Computed values

Compound, Symmetry, Method, Result, experiment
(HXe)(CN), R3m, HSE06, theoretical smallest valence-to-conduction band separation at the same k-point 5.02 eV; bandgap calculated with spin–orbit coupling (SOC) 4.95 eV, -
Ga2 S2 Se1, Imm2, r2SCANh, theoretical smallest valence-to-conduction band separation at the same k-point 1.90 eV; mass density 4.10 g/cc; formation energy with respect to competing phases 15 meV per atom, -
KMgBr3, Cmcm, HSE06, theoretical smallest valence-to-conduction band separation at the same k-point 4.88 eV, -
Cd1 In6 Sb4 Se4, F-43m, HSE06, theoretical smallest valence-to-conduction band separation at the same k-point 0.22 eV, -
Nb1 O4 Sc1, I41, HSE06, theoretical smallest valence-to-conduction band separation at the same k-point 3.93 eV; mass density 4.71 g/cc; formation energy with respect to competing phases 34 meV per atom, "Nb1 O4 Sc1 (monoclinic wolframite-type, P2/c): band gap = 4.8 eV (powder, UV-vis diffuse reflectance)"
Co1 S2 Zn1, R3m, HSE06, theoretical smallest valence-to-conduction band separation at the same k-point 2.94 eV, -
CaScAsF2, P3m1, HSE06, theoretical smallest valence-to-conduction band separation at the same k-point 2.59 eV; bandgap calculated with spin–orbit coupling (SOC) 2.11 eV, -
Li2CdGa2O5, C222, HSE06, theoretical smallest valence-to-conduction band separation at the same k-point 3.30 eV; mass density 4.85 g/cc; formation energy with respect to competing phases 44 meV per atom, -
keutschite (AgCu2AsS4), -, HSE06, theoretical smallest valence-to-conduction band separation at the same k-point 1.46 eV; mass density 4.60 g/cc; formation energy with respect to competing phases 0 meV per atom, -
As6 Cd7 Si1, P213, HSE06, theoretical smallest valence-to-conduction band separation at the same k-point 0.16 eV, -
Tl2In2Ga2Te9, P-4, HSE06, theoretical smallest valence-to-conduction band separation at the same k-point 1.49 eV, -
Cl4 Hg1 K2, Pbam, r2SCAN+rVV10, theoretical smallest valence-to-conduction band separation at the same k-point 3.02 eV, -